Relaxed structures from a DFT study of Pd on Mo's site in MoTe2 (P63/mmc)

They can include metastable forms and reference structures, such as a clean host or a free molecule. Learned potentials proposed many of the starting structures, and made any amorphous part.

A periodic cell (Mo17PdTe36, net moment 2 μB), relaxed in DD-RSH-CAM with forces of up to 0.11 eV/Å left:
54
Lattice="10.6266 0 0 5.3133 9.2029 0 0 0 14.1809" pbc="T T T"
Te 5.333 0.963 1.614
Te 12.35 7.211 1.621
Te 8.911 7.197 1.666
Te 7.103 4.081 1.785
Te 5.312 7.172 1.773
Te 1.818 1.007 1.876
Te 8.796 0.986 1.866
Te 3.511 4.076 1.856
Te 10.632 4.143 1.871
Mo 3.758 1.907 3.541
Mo 6.906 1.989 3.542
Pd 10.604 2.035 3.541
Mo 5.354 5.141 3.541
Mo 8.816 5.294 3.542
Mo 12.382 5.372 3.542
Mo 14.051 8.046 3.541
Mo 7.205 8.054 3.541
Mo 10.655 8.207 3.542
Te 1.818 1.006 5.208
Te 8.796 0.985 5.218
Te 3.511 4.076 5.227
Te 10.632 4.142 5.211
Te 7.104 4.08 5.297
Te 5.313 7.171 5.31
Te 8.911 7.197 5.417
Te 5.331 0.961 5.468
Te 12.352 7.212 5.463
Te 3.539 2.047 8.857
Te 7.086 2.048 8.859
Te 10.626 2.045 8.855
Te 5.313 5.11 8.852
Te 8.854 5.11 8.857
Te 12.399 5.109 8.856
Te 7.081 8.182 8.857
Te 10.625 8.182 8.867
Te 14.171 8.181 8.858
Mo 1.773 1.028 10.633
Mo 5.316 1.032 10.634
Mo 8.863 1.028 10.633
Mo 3.548 4.096 10.633
Mo 7.086 4.096 10.634
Mo 10.631 4.092 10.632
Mo 5.318 7.158 10.631
Mo 8.855 7.159 10.632
Mo 12.406 7.158 10.632
Te 3.539 2.048 12.409
Te 7.087 2.046 12.408
Te 10.626 2.045 12.409
Te 5.312 5.112 12.413
Te 8.855 5.11 12.408
Te 12.398 5.109 12.409
Te 7.081 8.181 12.407
Te 10.627 8.178 12.398
Te 14.172 8.18 12.406

A periodic cell (Mo17PdTe36, charge -1, net moment 1 μB), relaxed in DD-RSH-CAM with forces of up to 0.15 eV/Å left:
54
Lattice="10.6266 0 0 5.3133 9.2029 0 0 0 14.1809" pbc="T T T"
Te 5.324 0.967 1.587
Te 8.899 7.235 1.658
Te 12.359 7.214 1.662
Te 3.497 4.067 1.84
Te 7.128 4.069 1.828
Te 10.606 4.175 1.834
Te 5.326 7.125 1.763
Te 1.804 0.998 1.879
Te 8.84 1.013 1.908
Mo 3.768 1.906 3.541
Mo 6.861 1.938 3.541
Pd 10.668 2.131 3.542
Mo 5.322 5.113 3.542
Mo 8.858 5.343 3.542
Mo 12.364 5.305 3.542
Mo 7.166 8.034 3.542
Mo 14.094 8.021 3.541
Mo 10.629 8.243 3.542
Te 1.804 0.998 5.207
Te 8.838 1.012 5.176
Te 3.498 4.067 5.243
Te 7.129 4.069 5.253
Te 10.606 4.175 5.25
Te 5.326 7.124 5.321
Te 8.899 7.234 5.426
Te 12.36 7.216 5.423
Te 5.322 0.967 5.495
Te 3.536 2.044 8.856
Te 7.088 2.046 8.858
Te 10.625 2.045 8.854
Te 5.311 5.104 8.85
Te 8.852 5.11 8.856
Te 12.397 5.109 8.854
Te 7.077 8.178 8.856
Te 10.625 8.18 8.864
Te 14.173 8.18 8.855
Mo 1.77 1.026 10.632
Mo 5.316 1.032 10.634
Mo 8.864 1.026 10.632
Mo 3.545 4.093 10.632
Mo 7.086 4.095 10.634
Mo 10.629 4.093 10.632
Mo 5.316 7.152 10.631
Mo 8.854 7.159 10.632
Mo 12.406 7.158 10.631
Te 3.536 2.045 12.409
Te 7.089 2.045 12.409
Te 10.625 2.044 12.411
Te 5.31 5.106 12.415
Te 8.852 5.11 12.409
Te 12.397 5.11 12.41
Te 7.077 8.178 12.408
Te 10.627 8.177 12.4
Te 14.172 8.178 12.407

A periodic cell (Mo17PdTe36, charge -1, net moment 1 μB), relaxed in DD-RSH-CAM:
54
Lattice="10.6266 0 0 5.3133 9.2029 0 0 0 14.1809" pbc="T T T"
Te 5.311 0.965 1.602
Te 8.922 7.222 1.607
Te 12.341 7.194 1.642
Te 3.508 4.077 1.824
Te 7.13 4.077 1.834
Te 5.313 7.169 1.802
Te 1.822 0.973 1.873
Te 8.842 1.013 1.901
Te 10.598 4.16 1.853
Mo 3.751 1.938 3.541
Mo 6.866 1.927 3.541
Pd 10.695 2.095 3.542
Mo 5.315 5.114 3.542
Mo 12.38 5.31 3.542
Mo 8.85 5.384 3.542
Mo 7.258 8.017 3.542
Mo 14.004 8.046 3.543
Mo 10.619 8.207 3.542
Te 1.822 0.973 5.213
Te 8.841 1.013 5.183
Te 7.131 4.075 5.247
Te 10.598 4.16 5.228
Te 3.508 4.077 5.259
Te 5.313 7.168 5.283
Te 12.341 7.196 5.443
Te 5.31 0.966 5.48
Te 8.922 7.224 5.476
Te 5.311 5.107 8.847
Te 3.536 2.046 8.856
Te 7.087 2.047 8.857
Te 10.625 2.044 8.854
Te 8.851 5.109 8.857
Te 12.396 5.109 8.854
Te 7.077 8.179 8.857
Te 10.626 8.182 8.868
Te 14.171 8.18 8.854
Mo 1.771 1.026 10.633
Mo 5.316 1.033 10.633
Mo 8.861 1.026 10.632
Mo 3.546 4.095 10.632
Mo 7.082 4.095 10.634
Mo 10.629 4.092 10.632
Mo 5.314 7.153 10.631
Mo 8.853 7.159 10.632
Mo 12.406 7.157 10.631
Te 3.537 2.047 12.41
Te 7.088 2.046 12.41
Te 10.625 2.044 12.411
Te 5.31 5.109 12.417
Te 8.852 5.109 12.409
Te 12.396 5.109 12.41
Te 7.076 8.179 12.407
Te 10.628 8.179 12.397
Te 14.171 8.179 12.408

A periodic cell (Mo17PdTe36, charge -2, net moment 2 μB), relaxed in DD-RSH-CAM:
54
Lattice="10.6266 0 0 5.3133 9.2029 0 0 0 14.1809" pbc="T T T"
Te 5.34 0.93 1.574
Te 1.978 0.93 1.692
Te 8.675 0.971 1.709
Te 8.939 7.111 1.724
Te 12.349 7.125 1.697
Te 7.12 4.11 1.836
Te 5.312 7.147 1.781
Te 3.447 4.069 1.877
Te 10.606 3.89 2.082
Pd 10.641 1.327 3.335
Mo 3.778 1.892 3.515
Mo 6.859 1.977 3.515
Mo 5.298 5.108 3.55
Mo 7.206 8.135 3.494
Mo 14.057 8.146 3.506
Mo 8.843 5.263 3.643
Mo 12.338 5.306 3.632
Mo 10.665 8.211 3.557
Te 1.822 1.049 5.197
Te 8.83 1.097 5.183
Te 5.317 7.199 5.249
Te 3.489 4.035 5.261
Te 7.064 4.071 5.308
Te 8.87 7.259 5.401
Te 12.407 7.257 5.426
Te 5.341 0.964 5.482
Te 10.593 4.303 5.528
Te 8.847 5.111 8.839
Te 12.397 5.109 8.841
Te 3.539 2.045 8.859
Te 7.085 2.048 8.864
Te 10.626 2.041 8.86
Te 5.307 5.116 8.854
Te 7.077 8.181 8.86
Te 10.624 8.175 8.864
Te 14.173 8.184 8.857
Mo 1.777 1.026 10.641
Mo 5.315 1.028 10.636
Mo 8.859 1.024 10.641
Mo 3.541 4.094 10.637
Mo 7.085 4.101 10.638
Mo 10.625 4.101 10.623
Mo 8.851 7.147 10.632
Mo 5.313 7.16 10.639
Mo 12.408 7.152 10.63
Te 3.545 2.049 12.414
Te 7.083 2.049 12.412
Te 10.626 2.05 12.413
Te 5.306 5.111 12.418
Te 8.859 5.104 12.417
Te 12.387 5.105 12.413
Te 7.086 8.172 12.415
Te 10.624 8.167 12.399
Te 14.165 8.177 12.417

A periodic cell (Mo17PdTe36, charge -3, net moment 1 μB), relaxed in DD-RSH-CAM:
54
Lattice="10.6266 0 0 5.3133 9.2029 0 0 0 14.1809" pbc="T T T"
Te 5.332 0.932 1.598
Te 1.964 0.91 1.672
Te 8.691 0.972 1.723
Te 8.949 7.103 1.724
Te 12.353 7.14 1.679
Te 7.118 4.106 1.831
Te 5.312 7.147 1.792
Te 3.45 4.068 1.874
Te 10.629 3.935 2.062
Pd 10.642 1.303 3.359
Mo 3.737 1.887 3.514
Mo 6.878 1.978 3.522
Mo 7.217 8.114 3.498
Mo 14.036 8.129 3.512
Mo 5.305 5.106 3.55
Mo 8.844 5.253 3.638
Mo 12.333 5.335 3.609
Mo 10.678 8.193 3.555
Te 1.817 1.019 5.216
Te 8.832 1.085 5.197
Te 3.476 4.033 5.238
Te 5.32 7.19 5.247
Te 7.063 4.072 5.313
Te 8.883 7.239 5.399
Te 12.401 7.245 5.436
Te 5.331 0.962 5.459
Te 10.608 4.261 5.495
Te 5.307 5.109 8.85
Te 8.848 5.106 8.829
Te 12.396 5.104 8.832
Te 3.539 2.042 8.856
Te 7.084 2.042 8.858
Te 10.628 2.038 8.858
Te 7.077 8.173 8.855
Te 10.622 8.17 8.861
Te 14.176 8.18 8.853
Mo 1.781 1.016 10.639
Mo 5.316 1.024 10.635
Mo 8.857 1.021 10.637
Mo 3.54 4.09 10.637
Mo 7.086 4.093 10.636
Mo 10.626 4.103 10.621
Mo 8.847 7.137 10.631
Mo 12.41 7.144 10.626
Mo 5.316 7.153 10.637
Te 3.546 2.043 12.417
Te 7.084 2.042 12.414
Te 10.628 2.048 12.409
Te 5.308 5.106 12.419
Te 8.859 5.098 12.42
Te 12.388 5.102 12.418
Te 7.087 8.166 12.417
Te 10.626 8.161 12.398
Te 14.166 8.172 12.413

A periodic cell (Mo17PdTe36, charge -4), relaxed in DD-RSH-CAM:
54
Lattice="10.6266 0 0 5.3133 9.2029 0 0 0 14.1809" pbc="T T T"
Te 5.343 0.96 1.566
Te 1.984 0.951 1.692
Te 8.661 0.993 1.719
Te 8.938 7.126 1.728
Te 12.346 7.154 1.676
Te 7.124 4.141 1.811
Te 5.315 7.156 1.767
Te 3.453 4.088 1.859
Te 10.63 3.927 2.083
Pd 10.638 1.254 3.353
Mo 3.787 1.925 3.507
Mo 6.843 2.035 3.507
Mo 5.303 5.124 3.536
Mo 7.199 8.132 3.484
Mo 14.046 8.113 3.497
Mo 10.662 8.238 3.54
Mo 8.868 5.262 3.616
Mo 12.338 5.338 3.597
Te 1.844 1.06 5.181
Te 8.798 1.099 5.164
Te 3.484 4.057 5.234
Te 5.323 7.2 5.249
Te 7.078 4.109 5.287
Te 8.871 7.254 5.365
Te 12.393 7.263 5.412
Te 5.348 0.99 5.467
Te 10.607 4.264 5.463
Te 3.539 2.064 8.831
Te 7.089 2.066 8.843
Te 5.31 5.131 8.841
Te 8.851 5.134 8.808
Te 12.401 5.122 8.815
Te 7.072 8.191 8.831
Te 14.177 8.192 8.826
Te 10.629 2.06 8.863
Te 10.625 8.19 8.861
Mo 1.798 1.023 10.626
Mo 8.846 1.013 10.622
Mo 5.31 1.058 10.62
Mo 3.538 4.102 10.625
Mo 7.097 4.12 10.623
Mo 10.63 4.147 10.611
Mo 5.313 7.185 10.627
Mo 8.831 7.156 10.618
Mo 12.428 7.157 10.614
Te 3.548 2.063 12.411
Te 7.085 2.064 12.402
Te 10.625 2.067 12.378
Te 5.312 5.13 12.404
Te 8.857 5.128 12.419
Te 12.391 5.122 12.414
Te 7.086 8.185 12.415
Te 10.625 8.185 12.373
Te 14.166 8.192 12.414

A periodic cell (Mo17PdTe36, charge -4), relaxed in DD-RSH-CAM:
54
Lattice="10.6266 0 0 5.3133 9.2029 0 0 0 14.1809" pbc="T T T"
Te 5.341 0.957 1.568
Te 1.973 0.947 1.679
Te 8.708 0.986 1.704
Te 8.94 7.136 1.691
Te 12.332 7.158 1.662
Te 7.132 4.114 1.835
Te 5.316 7.167 1.78
Te 3.442 4.09 1.86
Te 10.619 3.952 2.043
Pd 10.662 1.298 3.353
Mo 3.773 1.918 3.503
Mo 6.87 1.965 3.507
Mo 5.298 5.123 3.534
Mo 7.229 8.137 3.488
Mo 14.013 8.119 3.497
Mo 10.651 8.232 3.54
Mo 8.87 5.299 3.61
Mo 12.319 5.346 3.597
Te 1.834 1.054 5.202
Te 8.844 1.101 5.185
Te 3.472 4.061 5.229
Te 5.319 7.207 5.232
Te 7.087 4.086 5.271
Te 8.877 7.257 5.399
Te 12.38 7.264 5.426
Te 5.337 0.984 5.465
Te 10.598 4.276 5.479
Te 3.539 2.068 8.843
Te 5.308 5.133 8.848
Te 8.848 5.123 8.815
Te 12.407 5.123 8.823
Te 14.174 8.188 8.829
Te 7.09 2.06 8.859
Te 10.623 2.069 8.867
Te 7.076 8.192 8.853
Te 10.623 8.191 8.87
Mo 1.786 1.04 10.625
Mo 8.862 1.002 10.625
Mo 5.305 1.057 10.623
Mo 3.538 4.117 10.624
Mo 7.089 4.125 10.624
Mo 10.636 4.158 10.611
Mo 8.845 7.137 10.616
Mo 12.424 7.149 10.617
Mo 5.3 7.177 10.625
Te 3.543 2.069 12.403
Te 7.09 2.06 12.388
Te 10.623 2.076 12.377
Te 5.307 5.129 12.398
Te 8.858 5.117 12.415
Te 12.397 5.12 12.409
Te 7.085 8.184 12.391
Te 10.623 8.182 12.365
Te 14.166 8.181 12.414

A periodic cell (Mo17PdTe36, charge -2), relaxed in DD-RSH-CAM:
54
Lattice="10.6266 0 0 5.3133 9.2029 0 0 0 14.1809" pbc="T T T"
Te 2.005 0.931 1.666
Te 5.328 0.942 1.706
Te 8.653 0.982 1.712
Te 12.346 7.067 1.729
Te 3.513 4.115 1.814
Te 7.07 4.146 1.782
Te 8.936 7.047 1.751
Te 5.325 7.194 1.801
Te 10.607 3.827 2.12
Pd 10.654 1.304 3.303
Mo 3.681 2.051 3.527
Mo 6.931 2.119 3.531
Mo 7.241 8.165 3.491
Mo 14.026 8.153 3.509
Mo 5.301 5.13 3.556
Mo 8.76 5.15 3.645
Mo 12.412 5.193 3.632
Mo 10.653 8.112 3.563
Te 1.813 1.069 5.201
Te 8.854 1.13 5.167
Te 5.328 7.248 5.238
Te 3.553 4.085 5.328
Te 5.329 0.966 5.371
Te 7.016 4.113 5.37
Te 8.864 7.189 5.383
Te 12.403 7.188 5.408
Te 10.589 4.252 5.512
Te 5.308 5.124 8.848
Te 8.848 5.109 8.839
Te 12.395 5.107 8.84
Te 3.54 2.044 8.857
Te 7.083 2.045 8.861
Te 10.625 2.04 8.855
Te 7.08 8.183 8.862
Te 10.625 8.175 8.855
Te 14.17 8.186 8.856
Mo 1.776 1.03 10.641
Mo 5.314 1.023 10.633
Mo 8.86 1.026 10.64
Mo 3.545 4.097 10.631
Mo 7.081 4.101 10.634
Mo 10.624 4.094 10.622
Mo 8.858 7.147 10.63
Mo 5.313 7.163 10.638
Mo 12.404 7.154 10.628
Te 7.078 2.049 12.409
Te 10.625 2.049 12.416
Te 3.549 2.051 12.411
Te 5.307 5.116 12.416
Te 8.856 5.101 12.412
Te 12.388 5.104 12.406
Te 7.088 8.174 12.411
Te 10.625 8.169 12.404
Te 14.162 8.178 12.415

A periodic cell (Mo17PdTe36, charge -2), relaxed in DD-RSH-CAM with forces of up to 0.16 eV/Å left:
54
Lattice="10.6266 0 0 5.3133 9.2029 0 0 0 14.1809" pbc="T T T"
Te 5.335 0.92 1.626
Te 1.974 0.929 1.67
Te 8.69 0.985 1.693
Te 8.931 7.096 1.722
Te 12.35 7.112 1.708
Te 7.095 4.111 1.818
Te 5.31 7.161 1.8
Te 3.475 4.082 1.852
Te 10.602 3.869 2.093
Pd 10.651 1.337 3.325
Mo 3.73 1.925 3.517
Mo 6.908 1.994 3.521
Mo 7.218 8.164 3.493
Mo 14.041 8.184 3.508
Mo 5.302 5.106 3.554
Mo 8.814 5.248 3.64
Mo 12.363 5.285 3.636
Mo 10.652 8.153 3.56
Te 1.812 1.048 5.214
Te 8.861 1.119 5.198
Te 5.318 7.216 5.234
Te 3.518 4.046 5.289
Te 7.048 4.074 5.329
Te 5.333 0.951 5.438
Te 8.862 7.236 5.401
Te 12.407 7.243 5.422
Te 10.588 4.291 5.531
Te 8.847 5.109 8.841
Te 12.397 5.108 8.841
Te 3.54 2.045 8.858
Te 7.083 2.046 8.861
Te 10.626 2.039 8.857
Te 5.308 5.119 8.851
Te 7.079 8.183 8.86
Te 10.625 8.175 8.857
Te 14.171 8.185 8.856
Mo 1.776 1.028 10.64
Mo 5.314 1.023 10.634
Mo 8.859 1.025 10.64
Mo 3.544 4.095 10.635
Mo 7.082 4.099 10.637
Mo 10.625 4.096 10.621
Mo 8.855 7.148 10.631
Mo 5.313 7.161 10.637
Mo 12.403 7.153 10.63
Te 3.548 2.05 12.412
Te 7.08 2.047 12.41
Te 10.626 2.05 12.414
Te 5.307 5.114 12.418
Te 8.859 5.102 12.414
Te 12.387 5.104 12.41
Te 7.088 8.173 12.412
Te 10.625 8.168 12.403
Te 14.163 8.177 12.414

A periodic cell (Mo17PdTe36), relaxed in DD-RSH-CAM:
54
Lattice="10.6266 0 0 5.3133 9.2029 0 0 0 14.1809" pbc="T T T"
Te 5.349 0.982 1.614
Te 8.915 7.216 1.669
Te 12.373 7.219 1.657
Te 3.465 4.05 1.835
Te 7.087 4.094 1.774
Te 10.589 4.221 1.804
Te 5.322 7.102 1.757
Te 1.811 0.963 1.882
Te 8.897 1.032 1.946
Mo 3.745 1.909 3.54
Mo 6.891 2.018 3.54
Pd 10.74 2.213 3.539
Mo 5.306 5.081 3.539
Mo 8.767 5.276 3.54
Mo 12.348 5.308 3.541
Mo 7.139 7.99 3.539
Mo 14.12 8.009 3.54
Mo 10.66 8.233 3.541
Te 8.895 1.032 5.136
Te 1.812 0.961 5.202
Te 3.466 4.052 5.245
Te 7.087 4.095 5.305
Te 10.59 4.222 5.275
Te 5.32 7.101 5.322
Te 8.915 7.216 5.411
Te 12.376 7.222 5.424
Te 5.346 0.982 5.466
Te 3.537 2.04 8.858
Te 7.088 2.043 8.861
Te 10.626 2.044 8.856
Te 5.306 5.103 8.854
Te 8.848 5.109 8.861
Te 12.395 5.108 8.857
Te 7.077 8.176 8.859
Te 10.624 8.18 8.87
Te 14.173 8.181 8.857
Mo 1.77 1.023 10.634
Mo 5.316 1.03 10.636
Mo 8.865 1.027 10.634
Mo 3.542 4.088 10.634
Mo 7.08 4.092 10.635
Mo 10.627 4.091 10.634
Mo 5.314 7.151 10.633
Mo 8.852 7.158 10.634
Mo 12.405 7.157 10.632
Te 3.536 2.041 12.412
Te 7.09 2.043 12.41
Te 10.626 2.044 12.412
Te 5.305 5.104 12.413
Te 8.849 5.109 12.407
Te 12.395 5.109 12.409
Te 7.076 8.175 12.408
Te 10.627 8.176 12.398
Te 14.171 8.178 12.407

A periodic cell (Mo17PdTe36), relaxed in DD-RSH-CAM with forces of up to 0.13 eV/Å left:
54
Lattice="10.6266 0 0 5.3133 9.2029 0 0 0 14.1809" pbc="T T T"
Te 8.918 7.192 1.619
Te 5.298 0.981 1.682
Te 12.341 7.174 1.683
Te 1.825 0.922 1.815
Te 3.525 4.084 1.804
Te 7.101 4.094 1.797
Te 10.573 4.174 1.82
Te 5.318 7.175 1.795
Te 8.913 1.058 1.93
Mo 3.609 1.976 3.542
Mo 6.913 1.996 3.542
Pd 10.846 2.157 3.542
Mo 5.318 5.12 3.542
Mo 12.371 5.221 3.542
Mo 8.809 5.335 3.542
Mo 7.25 8.024 3.541
Mo 14.038 8.06 3.542
Mo 10.606 8.178 3.542
Te 8.914 1.058 5.154
Te 1.825 0.922 5.27
Te 3.526 4.083 5.28
Te 7.102 4.093 5.286
Te 10.573 4.173 5.261
Te 5.319 7.173 5.29
Te 5.297 0.98 5.4
Te 12.342 7.174 5.401
Te 8.918 7.192 5.464
Te 3.535 2.044 8.855
Te 7.082 2.044 8.856
Te 10.621 2.042 8.857
Te 5.307 5.108 8.853
Te 8.849 5.108 8.859
Te 12.393 5.108 8.855
Te 7.077 8.178 8.86
Te 10.626 8.183 8.865
Te 14.165 8.179 8.855
Mo 1.769 1.025 10.633
Mo 5.313 1.031 10.633
Mo 8.856 1.025 10.632
Mo 3.541 4.092 10.632
Mo 7.08 4.092 10.633
Mo 10.626 4.09 10.631
Mo 5.31 7.156 10.631
Mo 8.854 7.159 10.632
Mo 12.402 7.157 10.632
Te 3.536 2.044 12.41
Te 7.083 2.043 12.41
Te 10.621 2.042 12.408
Te 5.306 5.11 12.412
Te 8.85 5.108 12.405
Te 12.392 5.107 12.409
Te 7.077 8.177 12.405
Te 10.627 8.18 12.4
Te 14.166 8.178 12.408

A periodic cell (Mo17PdTe36, charge -1, net moment 3 μB), relaxed in DD-RSH-CAM:
54
Lattice="10.6266 0 0 5.3133 9.2029 0 0 0 14.1809" pbc="T T T"
Te 5.299 0.958 1.618
Te 8.93 7.198 1.605
Te 12.338 7.174 1.627
Te 3.527 4.086 1.81
Te 7.125 4.083 1.828
Te 5.322 7.202 1.831
Te 1.825 0.986 1.871
Te 8.818 1.011 1.899
Te 10.608 4.155 1.863
Mo 6.854 1.941 3.541
Mo 3.724 1.972 3.541
Pd 10.68 2.079 3.542
Mo 5.314 5.113 3.541
Mo 12.413 5.293 3.542
Mo 8.841 5.367 3.542
Mo 7.303 8.037 3.541
Mo 13.965 8.04 3.543
Mo 10.624 8.184 3.542
Te 1.825 0.986 5.213
Te 8.818 1.012 5.184
Te 10.608 4.155 5.219
Te 3.527 4.085 5.272
Te 7.125 4.081 5.253
Te 5.324 7.2 5.254
Te 5.298 0.959 5.463
Te 8.929 7.199 5.479
Te 12.338 7.174 5.458
Te 5.311 5.11 8.85
Te 3.538 2.046 8.856
Te 7.085 2.047 8.856
Te 10.625 2.044 8.855
Te 8.851 5.108 8.857
Te 12.397 5.108 8.854
Te 7.078 8.18 8.856
Te 10.627 8.183 8.866
Te 14.17 8.181 8.854
Mo 1.772 1.027 10.633
Mo 5.316 1.034 10.634
Mo 8.861 1.027 10.632
Mo 3.546 4.094 10.632
Mo 7.083 4.096 10.634
Mo 10.629 4.092 10.632
Mo 5.315 7.157 10.631
Mo 8.854 7.159 10.632
Mo 12.407 7.157 10.631
Te 3.538 2.047 12.41
Te 7.087 2.046 12.411
Te 10.625 2.044 12.41
Te 5.31 5.112 12.415
Te 8.852 5.108 12.409
Te 12.396 5.108 12.409
Te 7.078 8.179 12.407
Te 10.628 8.178 12.398
Te 14.171 8.179 12.409

A periodic cell (Mo17PdTe36, net moment 2 μB), relaxed in HSE06:
54
Lattice="10.6266 0 0 5.3133 9.2029 0 0 0 14.1809" pbc="T T T"
Te 8.906 7.217 1.593
Te 5.285 0.979 1.668
Te 12.351 7.188 1.685
Te 1.81 0.913 1.838
Te 3.511 4.075 1.811
Te 7.114 4.08 1.837
Te 10.563 4.19 1.849
Te 5.311 7.147 1.774
Te 8.913 1.052 1.936
Mo 6.899 1.95 3.541
Mo 3.618 1.96 3.541
Pd 10.839 2.161 3.542
Mo 5.302 5.13 3.542
Mo 12.375 5.255 3.543
Mo 8.818 5.41 3.542
Mo 7.214 7.979 3.541
Mo 14.066 8.05 3.542
Mo 10.593 8.193 3.542
Te 8.913 1.053 5.148
Te 1.812 0.912 5.247
Te 7.115 4.079 5.246
Te 10.563 4.19 5.234
Te 3.511 4.074 5.272
Te 5.311 7.146 5.31
Te 5.285 0.979 5.414
Te 12.352 7.189 5.4
Te 8.905 7.218 5.49
Te 3.534 2.044 8.86
Te 7.083 2.045 8.86
Te 10.623 2.044 8.859
Te 5.306 5.106 8.857
Te 8.847 5.108 8.863
Te 12.392 5.109 8.858
Te 7.075 8.178 8.866
Te 10.626 8.182 8.87
Te 14.167 8.181 8.86
Mo 1.767 1.026 10.633
Mo 5.313 1.031 10.632
Mo 8.858 1.026 10.632
Mo 3.538 4.091 10.633
Mo 7.079 4.091 10.633
Mo 10.625 4.091 10.631
Mo 5.308 7.153 10.631
Mo 8.853 7.158 10.632
Mo 12.403 7.157 10.632
Te 3.536 2.044 12.405
Te 7.084 2.043 12.405
Te 10.622 2.045 12.405
Te 5.304 5.107 12.408
Te 8.849 5.108 12.402
Te 12.391 5.109 12.405
Te 7.075 8.176 12.399
Te 10.627 8.18 12.394
Te 14.167 8.18 12.403
